Simulation summary

At the r2SCAN+rVV10 level, the silver indium sulfide AgInS2 in #33 shows a ΔEf of -0.55 eV per atom.

According to r2SCAN's harmonic phonons, monoclinic ZrO2 in P21/c has a zero-point renormalization of the band gap at fixed lattice parameters (r2SCAN phonons) of -488 meV and a band gap renormalization at room temperature (fixed lattice, r2SCAN phonons) of -549 meV.

According to DFT-PBEsol, the titanium vanadium carbide Ti3VC4 in #65 has a magnetic moment per atom of 0.00 μB per atom.

According to DFT-r2SCAN, the strontium zinc oxide SrZn2O3 in #62 has a magnetic moment per atom of 0.00 μB per atom.

At the r2SCAN+rVV10 level, delta-HfN (spin-unpolarized) shows a ΔEf of -1.97 eV per atom. Experiment gives HfN (B1, Fm-3m) a formation enthalpy of -88.2 kcal/mol, or -1.91 eV/atom (298 K).

At the DFT-r2SCAN level, quaternary Heusler MnCoNiSn shows a largest atom-resolved magnetic moment of 3.79 μB, a saturation magnetisation μ_0M_s of 1.26 T, a Fermi-level spin polarization magnitude of 40 % and a magnetic energy difference ΔE = E_other − EFM (lowest-energy other order) of 103 meV per magnetic atom. In the lab, MnCoNiSn (F-43m) shows a saturation moment per atom of 1.2 μB (5 K, magnetisation isotherm to 50 kOe).

According to DFT-r2SCAN, the (111) surface of copper germanide Cu15Ge4 in #220 has a r2SCAN E_ads(H2O, molecular) of -0.58 eV.

At the DFT-HSE06 level, BaLaGa3O7 in Cmm2 shows a computed minimum vertical gap between the valence and conduction bands of 5.09 eV and a computed fundamental gap including spin–orbit effects of 5.07 eV.

At the r2SCAN, against HSE06's band edges level, Mg at the Al position in wurtzite AlN shows an acceptor ionization energy of 1.00 eV, a deepest defect energy level (above the VBM or below the CBM, whichever is closer) of 1.00 eV, a defect emission peak energy of 3.95 eV and a classical capture barrier of 5.95 eV.

According to DFT-r2SCAN, a neutral vacant O site in α-quartz SiO2 has a change in net magnetic moment per vacancy of 0.00 μB.

At the DFT-r2SCAN level, the (10-16) surface of Ta4H3Se2S6 in #187 (remark: may be polar) shows a surface energy of 0.97 J/m2.

At the r2SCANh level, In26RhN27 in F-43m shows a ΔEf of -0.02 eV per atom.

At the DFT-r2SCAN level, Ta5Mo4 intermetallic in #139 (remark: 68% if the elements aren't told apart) shows an area fraction of the dominant facet family in the Wulff shape of 41 %.

At the r2SCAN+rVV10 level, the dysprosium manganese phosphide Dy2Mn12P7 in #174 shows a volume of 13.9 Å³ per atom.

At the r2SCAN with the RPA's correction level, LaPt3Al2 intermetallic in #191 shows a RPA-corrected average energy of a set of vacancies of 1.41 eV.

At the r2SCAN+rVV10 level, MgSbF5 in #14 shows a density ρ of 4.27 g/cm^3, an E_hull (compound itself excluded from the hull) of 38 meV per atom and an energy of cohesion of 4.35 eV per atom.

According to r2SCAN+U, Ba3YCr4(PO4)8 in #5 has a volume of 13.0 Å³ per atom.

At the r2SCAN, against HSE06's band edges level, interstitial Ni in Sn3GeO8 in Immm shows a deepest defect energy level (above the VBM or below the CBM, whichever is closer) of 0.90 eV.

At the DFT-PBEsol level, the (11-20) surface of ZrTi3 in P63/mmc shows a surface energy of 2.07 J/m2.

According to PBE0, the calcium nickel titanium fluoride Ca3NiTi8F40 in #8 has a ΔEf of -3.59 eV per atom.

According to DFT-HSE06, Ag2BeSiS4 in #7 has a computed minimum vertical gap between the valence and conduction bands of 3.58 eV and a computed fundamental gap including spin–orbit effects of 3.54 eV.

At the DFT-r2SCAN level, the strontium yttrium molybdenum fluoride SrY7Mo8F48 in #148 shows a density ρ of 3.40 g/cm^3, an E_hull (compound itself excluded from the hull) of 57 meV per atom, an energy of cohesion of 5.29 eV per atom and a DOS at the Fermi level of 0.31 per eV per atom.

At the DFT-r2SCAN level, the hafnium titanium oxide HfTiO4 in #18 shows a self-trapped electron level depth of 1.26 eV, a stabilization energy due to electron self-trapping of 0.48 eV and an electron self-trapping energy at a metal or metalloid site of 0.48 eV.

According to r2SCANh, CaAg8Zn15Al8O32 in #82 has a computed fundamental gap including spin–orbit effects of 1.69 eV, a density ρ of 5.56 g/cm^3 and an E_hull (compound itself excluded from the hull) of 90 meV per atom.